- Be2Cd2SSe3 (P3m1, trigonal): PET-OMAD-S (machine-learned potential) volume 21.5 Å³ per atom
- magnesium cadmium mercury telluride Mg4CdHgTe6 (P1, triclinic): MACE-MPA-0 (machine-learned potential) (remark: without LO-TO splitting) highest zone-center phonon 238 cm⁻¹
- hafnium vanadium carbide HfV2C2 (R-3m, rhombohedral), -3% uniaxial strain parallel to [11-20]: r2SCAN density of states within about 0.2 eV of the Fermi level 0.330 states/eV per atom, energy relative to the unstrained cell 13.61 meV/atom, uniaxial stress, positive in tension -12.79 GPa
- PdTaF6 (Fm-3m), at 2 GPa: PET-MAD-S 1.6 (machine-learned potential) volume 18.9 Å³ per atom
- potassium mercury bromide KHgBr3 (Pm-3m, cubic): PBEsol Poisson's ratio (Hill average) 0.370, longitudinal speed of sound in a polycrystal 2.888 km/s, transverse speed of sound in a polycrystal 1.312 km/s, elastic Debye temperature 136.9 K
- Pb4CdS3Se2 (I4/mmm), +1.2% uniaxial strain along [001]: HSE06 calculated band gap 0.85 eV
- CrB-type vanadium monoboride (Cmcm, orthorhombic): PBEsol lattice constant a 3.016 Å, lattice constant b 7.975 Å, lattice constant c 2.949 Å, density 5.783 g/cm³, mean distance to the nearest neighbour 1.999 Å; vs experiment: a = 3.059, b = 8.046, c = 2.971 Å (polycrystal, X-ray diffraction, on the paper's own axes), density 5.44 g/cm³ (CrB type, pycnometry)
- C7H6ClNO2 (P-1, triclinic), under 3 GPa: LDA hole mass (harmonic mean over directions) 2.173 m_e